Computed values

Crystal & Space group & Case & Method & Remark & Result & lab value \\
\hline
CoCl2 & - & sheet, +1.5% uniaxial strain along a shortest lattice vector & DFT-PBEsol & - & total magnetic moment per atom 1.00 μ_B/atom & - \\
NiCoTiSi₆ & P3m1 & +2% uniaxial strain along [1-100], other dimensions held & DFT (r2SCAN) & doubtful: the average over energy may be far from the value at the Fermi level itself, and can even change the other way & D(E) averaged from about 0.2 eV below to about 0.2 eV above EF 0.235 states/eV per atom & - \\
boron antimonide & - & isolated sheet & HSE06@PBE & - & computed minimum vertical band gap 0.565 eV & - \\
VMnLiF₆ & P4₂nm & - & DFT-PBEsol & - & total magnetic moment per atom 0.78 μ_B/atom & - \\
ScAuSe₂ & P3m1 & +2.4% biaxial strain in the (11-20) plane, other dimensions held & DFT-PBEsol & - & strain energy Es 5.505 meV atom⁻¹; average in-plane stress (σxx + σyy)/2 (tensile > 0) 1.497 GPa & - \\
beta-manganese dioxide & - & +2.4% biaxial strain in the (001) plane, other dimensions held & DFT-PBEsol & - & nearest-neighbor distance averaged over all atoms 1.881 Å; distance from oxygen to the closest atom in its first coordination shell 1.881 Å; distance from O to its farthest first-shell neighbor 1.925 Å & - \\
A7 antimony & - & +1% uniaxial strain along [11-20] & DFT-PBE & doubtful: the average over energy may be far from the value at the Fermi level itself, and can even change the other way & D(E) averaged from about 0.2 eV below to about 0.2 eV above EF 0.063 states/eV per atom & - \\
ordered Ga₀.₅Al₀.₅P & P3m1 & - & DFT-PBE & - & K0 79 GPa & - \\
Al2NP & P3m1 & at 10 GPa & PET-OMAD-S+D3(BJ) (machine-learned potential) & - & lowest zone-center optical phonon frequency (negative if imaginary) 60.31 1/cm & - \\
Zn₂LiAu & Fm-3m & - & DFT-PBE & - & V/N 15.1 A^3/atom & - \\
GaInO₃ & R3c & +1% biaxial strain in the (10-10) plane & MACE-MPA-0 (machine-learned potential) & - & strain energy Es 1.801 meV atom⁻¹; average in-plane stress (σxx + σyy)/2 (tensile > 0) 2.497 GPa & - \\
WMo3S4Se4 & Pm & -1% biaxial strain in the (001) plane & PBE+D3(BJ) & doubtful & conduction-band effective mass 0.64 m₀ & - \\
sodium lanthanum titanate & I-42m & - & DFT (r2SCAN) & doubtful & conduction-band effective mass 0.83 m₀ & - \\
Al₁₂MnTb₂ & P4/nbm & - & DFT-PBE & - & formation energy from the elements -0.19 eV per atom & - \\
B3 zinc oxide & - & -1% biaxial strain in the (111) plane & DFT-PBE & - & lowest zone-center optical phonon frequency (negative if imaginary) 369.7 1/cm & - \\
TaAlPb₂O₆ & P4/mmm & - & DFT (r2SCAN) & doubtful & conduction-band effective mass 0.44 m₀ & - \\
MoFeBa₂Se₆ & I4/m & - & DFT-PBEsol & doubtful & total magnetic moment per atom 0.19 μ_B/atom & - \\
NiPdGe₂ & P2₁/m & - & PET-OMat-S (machine-learned potential) & - & formation energy from the elements -0.35 eV per atom & - \\
C54 titanium disilicide & Fddd & at 1.5 GPa & DFT (r2SCAN) & - & D(E) averaged from about 0.2 eV below to about 0.2 eV above EF 0.339 states/eV per atom; melting point 1854 K & TiSi2 (C54 orthorhombic, Fddd) at ambient pressure: melting point 1540 °C \\
ZnGePAs & I2₁2₁2₁ & +2% uniaxial strain along [010], other dimensions held & SevenNet-l3i5 (machine-learned potential) & - & strain energy Es 2.575 meV atom⁻¹; applied uniaxial stress (σ > 0 for tension) 1.873 GPa & - \\
15R-silicon carbide & - & +1.2% biaxial strain in the (0001) plane & Vashishta (force field) & - & strain energy Es 4.070 meV atom⁻¹; average in-plane stress (σxx + σyy)/2 (tensile > 0) 5.142 GPa & - \\
ordered Si₀.₁₈₇₅Ge₀.₈₁₂₅ & P3m1 & - & PET-OMat-S (machine-learned potential) & - & lowest zone-center optical phonon frequency (negative if imaginary) 33.85 1/cm & - \\
Ga₃Sb₃N₄As₂ & Cm & on the lattice of Ga3Al3N4As2 & DFT-PBE & - & nearest-neighbor distance averaged over all atoms 2.030 Å; first-shell ⟨d⟩ at the Sb site 2.183 Å & - \\
Ge₂SbAsS₅ & P3m1 & - & rev-vdW-DF2 & - & harmonic mean of the directional hole effective masses 1.108 m₀ & - \\
Al₃Cu₃Ni₂ & P4mm & at 10 GPa & DFT-PBEsol & - & D(E) averaged from about 0.2 eV below to about 0.2 eV above EF 0.374 states/eV per atom & - \\
Se & Pmma & +3% biaxial strain in the (001) plane, other dimensions held & r²SCAN+D4 & - & computed Eg 0.00 eV & unstrained Se (hexagonal, P3121): band gap 1.74 eV (300 K) \\
ordered Sn₀.₅Si₀.₅O₂ & P2₁ & at 6 GPa & RPBE+D3 & - & conduction-band effective mass 0.40 m₀ & - \\
AlAg & P-6m2 & +2.4% uniaxial strain along [0001] & DFT (LDA) & - & Fermi velocity averaged over the Fermi surface 9.584 10⁵ m/s & - \\
Sc₂Ba₃O₆ & I4/mmm & - & DFT (r2SCAN) & - & computed minimum vertical band gap 2.407 eV & - \\
Nb₂TaK₃O₉ & Cm & - & MACE-MPA-0 (machine-learned potential) & - & K0 103 GPa & - \\
zirconium carbosulfide MAX phase & - & -1.2% biaxial strain in the (11-20) plane & DFT (r2SCAN) & - & V/N 15.3 A^3/atom & unstrained Zr2CS (P63/mmc): volume 15.12 Å³/atom (diffraction) \\
Mo₂WNbS₈ & Pmm2 & - & GFN1-xTB (tight binding) & - & D(E) averaged from about 0.4 eV below to about 0.4 eV above EF 0.293 states/eV per atom; Voigt–Reuss–Hill shear modulus 23.71 GPa; aggregate Young's modulus Y (VRH) 62.05 GPa & - \\